vdW-DF-cx gives rock-salt NaF (No. 225) a computed E$_{g}$^dir of 6.38 eV. When it is measured, the band gap is 11.6 eV (NaCl structure).
r²SCANh gives β-GaS (No. 194) a static ε$_{r}$ of 7. In experiments on it, the static permittivity is 8.63 (average over crystal directions).
CAM-B3LYP predicts that rock-salt LaP (using the r²SCAN-relaxed structure) has a computed E$_{g}$^dir of 2.99 eV.
r²SCAN+D3 predicts that CaZnOS (No. 186) has a ΔE$_{f}$ of -2.1 eV atom⁻¹.
rev-vdW-DF2 predicts that chalcopyrite-type ZnSnP$_{2}$ has a computed band gap of 0.7 eV. Experiment gives it a band gap of 1.45 eV (chalcopyrite).
SCAN predicts that RhAs$_{3}$ (No. 204) has an elastic stiffness constant C$_{33}$ of 254 GPa, an elastic stiffness constant C$_{44}$ of 81.1 GPa and an elastic stiffness constant C$_{66}$ of 81.1 GPa.
r²SCAN predicts that zinc-blende AlAs has a zone-center TO phonon frequency of 358 cm⁻¹. In experiments on it, the zone-centre TO phonon is 361 cm⁻¹.
PBE0 predicts that Eu2W3O12 (C2/c) has an a of 7.714 Å, a cell length b of 11.497 Å, a unit cell dimension c of 11.471 Å and a lattice parameter β of 109.51 deg.
r²SCAN predicts that tetragonal BaO2 (I4/mmm) (on the r2SCAN+rVV10 structure) (remark: of the electrons alone, at long wavelengths) has an index of refraction of 1.84 and an optical birefringence of 0.0768. As measured, it has a refractive index of 1.85 (at 589 nm, greatest principal value).
GGA-PBE predicts that 1T-TiS$_{2}$ has a cell volume per atom of 22 A^3/atom. When it is measured, the volume is 19.14 Å³/atom (diffraction).
BLYP gives Cs$_{2}$CdGe$_{3}$Se$_{8}$ (No. 19) (remark: it relaxed far from the starting structure) a ΔE$_{f}$ of -0.7 eV atom⁻¹.
r²SCANh predicts that cubic perovskite KMnF$_{3}$ (No. 221) has a cell volume per atom of 15 A^3/atom. In the lab, it shows a volume of 14.66 Å³/atom (190 K, diffraction).
RPBE gives Dy$_{3}$Ga$_{5}$O$_{12}$ (No. 230) (remark: of the electrons alone, at long wavelengths) an index of refraction of 2.04 and an optical birefringence of 0.000.
GGA-PBE gives BaMnO$_{3}$ (No. 186) a ΔE$_{f}$ of -2.3 eV atom⁻¹.
RPBE gives CaMgSi (No. 62) a ΔE$_{f}$ of -0.4 eV atom⁻¹.
DFT-LDA predicts that α-BiB$_{3}$O$_{6}$ (No. 5) has an electronic dielectric constant of 3.73. Experiment gives BiB3O6 (C2) an electronic permittivity of 3.3 (monoclinic, single crystal, along c, 300 K, polarized IR reflectivity).